DFT results

crystal & symmetry & method & formation energy [eV/atom] & experiment \\
\hline
rhombohedral KNbO3 & R3m & WC & -2.63 & KNbO3 (orthorhombic perovskite, Amm2): formation enthalpy = -1336 kJ/mol (powder, 298 K, oxide melt solution calorimetry with thermochemical cycle) \\
In$_{5}$AlP$_{3}$As$_{3}$ & P3m1 & PET-OMat-S (machine-learned potential) & -0.26 & - \\
Li2CuRh3S6 & R-3 & WC & -0.68 & - \\
NbMoSi$_{2}$ & Imm2 & AM05 & -0.32 & - \\
IrRhCdIn & F-43m & PET-OMat-S (machine-learned potential) & -0.10 & - \\
LaZrPd2Ge2 & P-3m1 & DFT-PBEsol & -0.93 & - \\
Ag$_{2}$Zn$_{2}$TeO$_{6}$ & C2/m & MACE-MPA-0+D3(BJ) (machine-learned potential) & -1.06 & - \\
ordered In$_{0.5}$Al$_{0.5}$BSbP & Pmm2 & GAM & 0.42 & - \\
ordered In$_{0.75}$Ga$_{0.25}$ & Pm-3m & PET-OMat-S (machine-learned potential) & 0.01 & - \\
Ti5NbAl2C4 & P3m1 & DFT-HSE06 & -0.91 & - \\
Sn2Ge7CSi2 & P1 & DFT-r2SCAN & 0.21 & - \\
BeZn$_{3}$Se$_{4}$ & P3m1 & DFT-PBEsol & -0.67 & - \\
Mo$_{3}$Cu$_{2}$ & I4/mmm & DFT-r2SCAN & 0.26 & - \\
β-Li3N & P63/mmc & DFT-HSE06 & -0.40 & Li3N (P6/mmm): formation enthalpy = -164.6 kJ/mol (298 K) \\
V$_{8}$Pd & I4/mmm & SG4 & -0.10 & - \\
Ca$_{4}$AsTe$_{2}$Cl & I4/mmm & PET-MAD-S 1.6 (machine-learned potential) & -1.92 & - \\